First-principles data

Calculations on HfPtSe4 (P2/m) (+2% biaxial strain in the (100) plane, other dimensions held) with PET-OMat-S+D3(BJ) (machine-learned potential) yield an energy relative to the unstrained cell of 7.575 meV/atom and a mean in-plane stress, positive in tension of 2.583 GPa.
With DFT (LDA), we obtain for In₂Ga₃As₃Bi₂ (R3m) (using the In₂Ga₃As₃Sb₂ cell parameters) a mean distance to the nearest neighbour of 2.542 Å and a mean distance from the Bi site to its 4 nearest neighbours of 2.749 Å.
With revPBE, we obtain for Zn₂HgSTe₂ (P3m1) a calculated band gap of 0.00 eV.
Calculations on GeC (P3m1) (biaxial ε∥ = -4.5%, (0001) plane) with GW (G₀W₀@PBEsol) yield a calculated band gap of 2.31 eV.
With DFT (PBE), we obtain for Yb₃SnO (Pm3̄m) a density of states within about 0.2 eV of the Fermi level of 0.647 states/eV per atom, a shear modulus (Hill average) of 46.08 GPa, a Young's modulus (Hill average) of 110.6 GPa, an elastic constant C11 of 119.4 GPa, an elastic constant C12 of 32.38 GPa and an elastic constant C44 of 47.87 GPa.
Calculations on ordered AlP₀.₂As₀.₄Sb₀.₄ (Imm2) with r²SCAN+D3(BJ) yield a calculated band gap of 0.92 eV.
With hybrid DFT (HSE06), we obtain for high cristobalite (SiO₂) (biaxial ε∥ = -1%, (110) plane) a calculated smallest direct gap of 7.114 eV. In experiments on unstrained SiO2 (P42/mnm), the optical gap is 8.75 eV (single crystal, 290 K, optical absorption threshold).
Calculations on CsCl-type OsSi (under +4.5% shear between [110] and [001]) with DFT (PBEsol) yield a lowest optical phonon at the zone centre (negative if imaginary) of 192.2 cm⁻¹.
With DFT (PBE), we obtain for BaSrTiSnO₆ (I4̄) (remark: doubtful) a hole mass (harmonic mean over directions) of 1.219 m_e.
With rev-vdW-DF2, we obtain for ordered Sn₀.₂₅Ge₀.₇₅Te (Pm) (biaxial ε∥ = +1%, (001) plane) a volume of 29.5 Å³ per atom.
With DFT (PBEsol), we obtain for PbTiO₃ (Imma) a density of 8.350 g/cm³, a mean distance to the nearest neighbour of 2.097 Å, a lattice constant a of 5.543 Å, a lattice constant b of 7.827 Å, a lattice constant c of 5.557 Å and a mean distance from the Ti site to its 6 nearest neighbours of 1.965 Å. In the lab, PbTiO3 (P4mm) shows a density of 7.9 g/cm³ (single crystal).
With DFT (PBEsol), we obtain for Fe₆CuNi (P4/mmm) a density of states within about 0.2 eV of the Fermi level of 0.945 states/eV per atom, a spin polarisation near the Fermi level of -45.78 % and a largest spin moment on one atom of 2.628 μB.
Calculations on LaAu3InAl (P2/m) with DFT (PBEsol) yield a density of states within about 0.2 eV of the Fermi level of 0.455 states/eV per atom.
With PET-OMat-S (machine-learned potential), we obtain for NaSbTe2 (P3m1) a volume of 41.1 Å³ per atom.
With WC, we obtain for Co₅Ni₂SiGe₃ (P6̄m2) a magnetic moment of 0.20 μB per atom.
With DFT (r2SCAN), we obtain for MgMo₄Al (C2/m) a density of states within about 0.2 eV of the Fermi level of 0.697 states/eV per atom.
With DFT (PBE), we obtain for CoNiSi2As2 (R3m) (+1.2% shear strain between [1-100] and [11-20]) a mean distance to the nearest neighbour of 2.386 Å, a shortest distance from Si to its first shell of neighbours of 2.337 Å and a longest distance from Si to its first shell of neighbours of 2.917 Å.
Calculations on Ti2CoSi (F-43m) (-1% biaxial strain in the (001) plane) with DFT (PBE) yield a volume of 13.5 Å³ per atom.
Calculations on Mg2GaVP4 (I-4) (-1% biaxial strain in the (100) plane) with r²SCAN+D3(BJ)-ATM yield an energy relative to the unstrained cell of 1.000 meV/atom and a mean in-plane stress, positive in tension of -0.734 GPa.
With SevenNet-0 (machine-learned potential), we obtain for RuMoSi₄ (P4/mmm) a formation energy of -0.43 eV per atom.
Calculations on Fe (Fm3̄m) with DFT (PBEsol) (remark: doubtful) yield a density of states within about 0.2 eV of the Fermi level of 1.628 states/eV per atom, a mean Fermi velocity of 3.748 10⁵ m/s, a shear modulus (Hill average) of 191.4 GPa, a Young's modulus (Hill average) of 478.5 GPa, an elastic constant C11 of 472.0 GPa and an elastic constant C12 of 242.8 GPa. In experiments on Fe (bcc, Im-3m), the shear modulus is 83 GPa. In experiments on Fe (α, Im-3m), the Young's modulus is 210 GPa (293 K).
With DFT (r2SCAN), we obtain for RhCo (P3m1) (remark: doubtful: it includes the strain energy of another functional's geometry) a formation energy of 0.06 eV per atom.
With PET-OMat-S (machine-learned potential), we obtain for Co3IrSi4 (R3) a volume of 11.6 Å³ per atom.
With DFT (PBEsol), we obtain for K2Sn2Se5 (C2/c) (at 3 GPa) a hole mass (harmonic mean over directions) of 0.859 m_e.
Calculations on CuAu-I-type GaAs₀.₅Sb₀.₅ with optB88-vdW yield a lowest optical phonon at the zone centre (negative if imaginary) of 59.46 cm⁻¹.
Calculations on a two-dimensional crystal of SnCdSe₂ with DFT (r2SCAN) (remark: doubtful) yield an ionization energy of 5.71 eV.
Calculations on InS (Fm-3m) with PET-MAD-S 1.6 (machine-learned potential) yield a shear modulus (Hill average) of 24.60 GPa, a Young's modulus (Hill average) of 64.00 GPa, an elastic constant C11 of 96.98 GPa, an elastic constant C12 of 31.81 GPa, an elastic constant C44 of 20.36 GPa and a Poisson's ratio (Hill average) of 0.301.
Calculations on chalcopyrite LiInTe₂ with PET-OMat-S+D3(BJ) (machine-learned potential) yield a lowest optical phonon at the zone centre (negative if imaginary) of 35.85 cm⁻¹.
With DFT (PBE), we obtain for ZrCuSn₂ (P4/nmm) a volume of 20.4 Å³ per atom.
Calculations on a two-dimensional crystal of ordered PtS₀.₅Se₁.₅ (+2.4% in-plane biaxial strain) with DFT (r2SCAN) (remark: doubtful) yield an electron affinity of 4.85 eV.
Calculations on α-quartz-type GaAsO₄ (uniaxial strain ∥ [112̄0]: -2.4%) with DFT (PBEsol) yield an energy relative to the unstrained cell of 1.161 meV/atom and a uniaxial stress, positive in tension of -0.878 GPa.
With DFT (PBE), we obtain for Cd₃Al (P4/mmm) (using the Ga₃Al cell parameters) (remark: doubtful) a lowest optical phonon at the zone centre (negative if imaginary) of 61.89 cm⁻¹.